Computed values

With r2SCAN+rVV10, we obtain for CsMgAlSb2 (space group P3m1) (spin-unpolarized) a calculated least direct gap of 0.46 eV.
Calculations on K5NaO2Br2 (space group Amm2) with DFT-HSE06 yield a calculated least direct gap of 2.50 eV.
Calculations on Mn4AsCl5 (space group Imma) with r2SCAN+U+rVV10 yield a calculated least direct gap of 3.00 eV.
Calculations on SrGe2Br6 (space group R3) with vdW-DF-cx yield a calculated least direct gap of 1.85 eV.
With DFT-HSE06, we obtain for Y2Hf2O7 (space group Cmmm) a calculated least direct gap of 3.51 eV, a density of 7.66 g/cm³ and an energy above competing phases of 191 meV/atom.
With DFT-HSE06, we obtain for BaSi2O4S (space group F-43m) a calculated least direct gap of 4.11 eV, a density of 4.50 g/cm³ and an energy above competing phases of 408 meV/atom.
With DFT-HSE06, we obtain for α-cesium tin iodide a calculated least direct gap of 0.49 eV.
With DFT-HSE06, we obtain for KLiMgAs2 (space group I-4m2) a calculated least direct gap of 0.46 eV.
Calculations on CrAs2O7 (space group P2_1) with r2SCANh yield a calculated least direct gap of 1.94 eV and a density of 3.88 g/cm³.
With DFT-HSE06, we obtain for ScNiAs (space group F-43m) a calculated least direct gap of 1.63 eV.
Calculations on Tl3Mo2Cl9 (space group R3m) with r2SCAN+U yield a calculated least direct gap of 3.26 eV.
Calculations on GePN3 (space group Pna2_1) with r2SCAN+rVV10 yield a calculated least direct gap of 4.60 eV.
Calculations on antiperovskite Ca3BiN with DFT-HSE06 yield a calculated least direct gap of 1.05 eV.
Calculations on HgReCl6 (space group P-31c) with DFT-HSE06 yield a calculated least direct gap of 2.52 eV.
Calculations on SbSCl (space group Pnma) with DFT-HSE06 yield a calculated least direct gap of 2.52 eV.
With DFT-r2SCAN, we obtain for K4Ge2Os2O11 (space group R-3m) a calculated least direct gap of 1.17 eV.
Calculations on Li2TiF4 (space group Fd-3m) with r2SCAN+U yield a calculated least direct gap of 1.56 eV.
Calculations on Ca3VN3 (space group Cmcm) with DFT-HSE06 yield a calculated least direct gap of 1.89 eV.
With DFT-r2SCAN, we obtain for Ba3Fe2O5Te (space group P4/mmm) a calculated least direct gap of 0.52 eV.
Calculations on tungsten(VI) dichloride dioxide (space group Fmm2) (spin-unpolarized) with r2SCAN+rVV10 yield a calculated least direct gap of 2.80 eV. In the lab, WO2Cl2 (Cc) shows a band gap of 2.8 eV (UV-vis diffuse reflectance).
With r2SCAN+U, we obtain for CaMnFe2O6 (space group Amm2) a calculated least direct gap of 1.92 eV.
With DFT-HSE06, we obtain for Rb2NaLuBr6 (space group P21/c) a calculated least direct gap of 5.86 eV.
With DFT-HSE06, we obtain for TaON (space group Pca21) a calculated least direct gap of 2.92 eV. In the lab, TaON (C2/m) shows a smallest direct gap of 2.59 eV (powder, optical).
Calculations on Ba2FeF6 (space group I4/mmm) with DFT-r2SCAN yield a calculated least direct gap of 1.51 eV.